Calculated properties

rock-salt ThC [Fm-3m] was studied in r²SCAN+rVV10, where its bulk modulus K equals 141 GPa. Measurements on ThC (Fm-3m) find a bulk modulus of 147 GPa (for a composition of about ThC₀.₉₅, at 300 K, by x-ray diffraction under pressure, on a powder).
a film of Ti₃O (0001) on GaSb (111)A was studied in r²SCAN+rVV10 (remark: this method failed a lab check: work of separation), where its interface separation energy equals 2.80 J m-2.
a film of Ag (110) on CaB₂O₄ (001) was studied in r²SCAN+rVV10 (remark: this method failed a lab check: work of separation), where its interface separation energy equals 0.481 J m-2.
Pnma SnSe(100) on Immm CsS(011) was studied in r²SCAN+rVV10 with HSE06 band edges, where its valence band step from CsS to SnSe equals -0.281 eV and its conduction band step from CsS to SnSe equals -2.00 eV.
Within r²SCAN+rVV10 with HSE06 band edges, the W (110)–InTaO₄ (010) interface is found to have a Schottky barrier Φn of 1.00 eV.
Within r²SCAN+rVV10 with HSE06 band edges, the Pt (111)/MoSe₂ monolayer contact (remark: this method failed a lab check: a barrier's change between two contacts, against spectra) is found to have a Schottky barrier Φn of 1.04 eV and a Schottky barrier Φp of 0.763 eV.
face-centered cubic nickel (non-spin-polarized) was studied in r²SCAN, where its density equals 9.40 g/cm³, its cohesion energy equals 4.51 eV per atom and its N(EF) equals 3.438 per eV per atom. Experiment gives Ni (Fm-3m) a density of 8.9 g/cm³ (fibre) and a cohesive energy of 103 kcal/mol (heat of atomisation).
a SnSe (100) (Pnma)/Cu₂CdSiS₄ (010) stack was studied in r²SCAN+rVV10 with HSE06 band edges, where its valence band step from Cu₂CdSiS₄ to SnSe equals 0.862 eV and its conduction band step from Cu₂CdSiS₄ to SnSe equals -0.513 eV.
a PbClF (001)/GaAs (110) stack, coincidence cell 2 was studied in r²SCAN+rVV10 with HSE06 band edges, where its valence band step from GaAs to PbClF equals -2.95 eV and its conduction band step from GaAs to PbClF equals 0.0303 eV.
Within r²SCAN+rVV10 with HSE06 band edges, a SrSnO₃ (010)/monoclinic Al₂O₃ (100) stack is found to have a valence band step from Al₂O₃ to SrSnO₃ of 0.128 eV and a conduction band step from Al₂O₃ to SrSnO₃ of -2.94 eV.
Within r²SCAN with HSE06 band edges, TiAl in contact with CdTe (110) (remark: this method failed a lab check: a barrier's change between two contacts on one III–V crystal; this method failed a lab check: a barrier's change between two nitrides or other such compounds on Si or Ge) is found to have a Schottky barrier Φn of -0.0256 eV and a Schottky barrier Φp of 1.27 eV.
Within r²SCAN+rVV10, two-layer MnSb₂Te₄ (remark: this method failed a lab check: work of separation) is found to have a separation work of 0.316 J m-2.
the RuO₂ (101)/AlAs (100) contact was studied in r²SCAN+rVV10 with HSE06 band edges (remark: this method failed a lab check: a barrier's change between two metals on one substrate), where its Schottky barrier Φn equals 1.15 eV and its Schottky barrier Φp equals 0.827 eV.
AlSbO4 [I41md] (partner: Ag(001)) was studied in r²SCAN, where its work of adhesion at the interface with Ag(001) calculated with the r2SCAN functional equals 0.81 J m-2.
Within r²SCAN+rVV10, a film of Rh (111) on HfN (100) is found to have an interface separation energy of 3.97 J m-2, a closest atomic contact across the interface of 2.60 Å and a contact potential difference (CPD) of 3.06 eV.
Within r²SCAN+rVV10, a film of Bi (0001) on InF₃ (01-12) (remark: this method failed a lab check: work of separation) is found to have an interface separation energy of 0.286 J m-2.
Within r²SCAN+rVV10, a film of Co₂FeAl (110) on LaInO₃ (100) is found to have a closest atomic contact across the interface of 1.86 Å and an interface dipole potential step ΔV of 1.13 eV.
a film of PrB₆ (111) on YOF (0001) was studied in r²SCAN+rVV10 (remark: this method failed a lab check: work of separation), where its interface separation energy equals 0.520 J m-2.
the Ti (0001)/MgS (100) contact was studied in r²SCAN+rVV10 with HSE06 band edges (remark: this method failed a lab check: a barrier's change between two metals on one substrate), where its Schottky barrier Φn equals 0.114 eV and its Schottky barrier Φp equals 3.72 eV.
Within r²SCAN+rVV10, NaCl-type mercuric oxide (111) (remark: perhaps lowered by a distortion) is found to have a surface energy σ of 1.78 J m-2.
Pm-3m SrTiO3(100) on Fd-3m MgSc2S4(100) was studied in r²SCAN+rVV10 with HSE06 band edges, where its valence band step from MgSc₂S₄ to SrTiO₃ equals -0.811 eV and its conduction band step from MgSc₂S₄ to SrTiO₃ equals -0.0833 eV.
Within r²SCAN+rVV10, a film of LiZn (111) on TaON (100) is found to have a closest atomic contact across the interface of 1.83 Å and an interface dipole potential step ΔV of -2.25 eV.
a film of LaPt₂ (110) on KHoS₂ (10-14) was studied in r²SCAN+rVV10 (remark: this method failed a lab check: work of separation), where its interface separation energy equals 1.37 J m-2.
Within r²SCAN+rVV10, P63/mmc Ti(0001) on P-3m1 La2O3(0001) (remark: this method failed a lab check: work of separation) is found to have an interface separation energy of 2.12 J m-2.
an InP (100)/CaMg₂N₂ (0001) stack was studied in r²SCAN+rVV10 with HSE06 band edges, where its valence band step from CaMg₂N₂ to InP equals 0.218 eV and its conduction band step from CaMg₂N₂ to InP equals -1.71 eV.
the Ga0.875In0.125As/Al0.875In0.125As interface grown on Ga0.875In0.125As(001) was studied in HSE06 + spin-orbit coupling, where its conduction band step from Ga0.875In0.125As to Al0.875In0.125As equals 0.437 eV, its valence band step from Al0.875In0.125As to Ga0.875In0.125As equals 0.462 eV, its computed band gap of Ga0.875In0.125As equals 1.05 eV and its computed band gap of Al0.875In0.125As equals 1.95 eV.
Within r²SCAN+rVV10, a film of P (010) on SnSe (100) (Pnma) is found to have an interface separation energy of 0.397 J m-2, a closest atomic contact across the interface of 3.52 Å and an interface dipole potential step ΔV of 0.0764 eV.
GaBiGe₇O₁₈ [P4₂nm, #102] was studied in HSE, where its computed band gap with SOC equals 2.05 eV.
Within r²SCAN+rVV10, a film of Te₂SO₇ (010) on CdTe (100) is found to have an interface separation energy of 0.186 J m-2, a closest atomic contact across the interface of 2.74 Å and an interface dipole potential step ΔV of -0.417 eV.
Within r²SCAN, BeZr₃Hf₃Ge₂ [P-62m, #189] is found to have a ΔHf of -0.55 eV per atom.
Within r²SCAN+rVV10 with HSE06 band edges, a B₂O₃ (01-11)/tetragonal PbTiO₃ (210) stack is found to have a valence band step from PbTiO₃ to B₂O₃ of -1.62 eV and a conduction band step from PbTiO₃ to B₂O₃ of 4.04 eV.
Within r²SCAN+rVV10 with HSE06 band edges, an InSb (110)/HgCdTe₂ (100) [zincblende (110)] stack, coincidence cell 2 is found to have a valence band step from HgCdTe₂ to InSb of 0.448 eV and a conduction band step from HgCdTe₂ to InSb of 0.104 eV.